{"compound": "Co1 H1 Li1 O5 P1", "space_group": "P-1", "method": "r2SCAN+U", "formation energy per atom [eV atom⁻¹]": -1.96}
{"compound": "O9 Sr1 Zr4", "space_group": "P4/n", "method": "hybrid DFT (HSE06)", "computed min. direct gap [eV]": 5.33, "computed Eg^SOC [eV]": 5.18, "density ρ [g/cm^3]": 5.69, "decomposition energy ΔEd (compound minus competing phases) [meV/atom]": 105}
{"compound": "Al4 Ga2 O9", "space_group": "C2/m", "system": "temperature: 300", "method": "hybrid DFT (HSE06)", "BTE-calculated κ_latt in the direction of easiest heat flow at 300 K (DFT-HSE06) [W/m-K]": 21.37, "orientation-averaged phonon thermal conductivity at 300 K excluding phonon-isotope scattering (BTE with the HSE06 hybrid functional) [W/m-K]": 19.79, "τ_4ph⁻¹/τ_tot⁻¹ for heat-carrying phonons at T = 300 K (HSE06, Boltzmann equation) [%]": 2.6, "phonon mean free path at 50% cumulative lattice thermal conductivity at 300 K (BTE, HSE06) [nm]": 113.2, "κL along a at 300 K (HSE06, BTE) [W/m-K]": 17.08, "κL along b at 300 K (BTE, HSE06) [W/m-K]": 21.37}
{"compound": "Ag1 Cu1 Si1 Te4 Zn1", "space_group": "I-4", "system": "temperature: 300, mass of: Ag, mass: 197.0", "method": "Boltzmann equation in r2SCAN+rVV10, with Ag's mass set to 197", "coherence fraction κC/(κP + κC) at 300 K from r2SCAN BTE calculations with one element's mass modified [%]": 3.31, "relative weight of four-phonon processes in the scattering of heat-conducting phonons at 300 K after changing the mass of one atomic species (r2SCAN Boltzmann transport) [%]": 15.0, "phonon mean free path at 50% cumulative lattice thermal conductivity at 300 K (BTE, r2SCAN, one element's mass changed) [nm]": 67.5, "κL along a at 300 K (BTE, r2SCAN, one element's mass modified) [W/m-K]": 2.22, "κL along b at 300 K (r2SCAN, phonon BTE, modified mass for one element) [W/m-K]": 2.22, "κL along c at 300 K (r2SCAN BTE, mass of one atomic species changed) [W/m-K]": 1.71}
{"compound": "KTaO3", "space_group": "Pm-3m", "method": "r2SCANh", "computed min. direct gap [eV]": 4.07, "density ρ [g/cm^3]": 7.06, "decomposition energy ΔEd (compound minus competing phases) [meV/atom]": -86, "experiment": "smallest direct gap = 4.35 eV (single crystal, spectroscopic ellipsometry), density = 7.015 g/cm³ (cubic, single crystal)"}
{"compound": "La5Mo2O12", "space_group": "C2", "method": "r2SCAN+U", "maximum local magnetic moment [μ_B]": 1.04, "saturation magnetization [T]": 0.00}
{"compound": "europous carbonate", "space_group": "Pnma", "method": "DFT (r2SCAN)", "remark": "the magnetic order is undecided", "total magnetic moment per atom [μ_B/atom]": 1.40}
{"compound": "SrIn2Se4", "space_group": "Fddd", "method": "Boltzmann equation in r2SCAN+rVV10", "fractional contribution of intermode tunnelling to κph at T = 300 K from the phonon Boltzmann equation in r2SCAN [%]": 16.11, "r2SCAN+rVV10 anisotropy ratio (max/min) of the lattice thermal conductivity at 300 K": 1.59, "lattice thermal conductivity along the least conductive direction at 300 K (dispersion-corrected r2SCAN) [W/m-K]": 1.07, "mode-averaged phonon linewidth normalized by frequency at 300 K in r2SCAN with van der Waals corrections [%]": 1.8, "BTE-calculated mean phonon thermal conductivity κph at 300 K using the r²SCAN functional [W/m-K]": 1.33}
{"compound": "double perovskite Ba2MgWO6", "space_group": "Fm-3m", "method": "HSE06, with r2SCAN's spin-orbit correction", "computed energy gap of the photodiode's absorbing layer [eV]": 4.39}
{"compound": "C3 Hf1 Zr2", "space_group": "Immm", "system": "(001) slab", "method": "DFT (r2SCAN)", "electron work function [eV]": 4.08}
{"compound": "C3 W2 Y2", "space_group": "C2/m", "system": "(31-1) slab", "method": "DFT (r2SCAN)", "surface energy per unit area [J/m²]": 1.64}
{"compound": "Ir1 Mn2", "space_group": "Cmmm", "system": "(311) slab", "method": "DFT (r2SCAN)", "surface energy per unit area [J/m²]": 2.09}